Simulation summary

- trigonal Cu2SrGeSb2 (P-3m1, #164), -2% biaxial strain in the (0001) plane: PET-MAD-S 1.6 (machine-learned potential) volume 22.4 Å³/atom
- cubic Ir2MnGe (Fm-3m, #225): vdW-DF2 volume 15.6 Å³/atom
- tetragonal AgZrMg (P4/nmm, #129): HISS volume 20.7 Å³/atom
- monoclinic C18H10Br2N2O4 (P21/c, #14), at 1 GPa: SCAN+rVV10 volume 10.2 Å³/atom [measured: C18H10Br2N2O4 (P21/c) at ambient pressure: volume = 11.17 Å³/atom (298 K, diffraction)]
- orthorhombic ordered Mg0.5Hg0.5Te (Pmn21, #31), -0.75% uniaxial strain along [010]: rSCAN volume 34.6 Å³/atom
- Ag3Al5 (Pmmm): PET-MAD-S 1.6 (machine-learned potential) volume 16.2 Å³/atom
- rhombohedral ordered CdSe0.8Te0.2 (R3m, #160): GAM volume 32.9 Å³/atom
- Sb4As2TeS3 (Cm), +1.6% uniaxial strain along [010]: HSE06+D3 volume 25.8 Å³/atom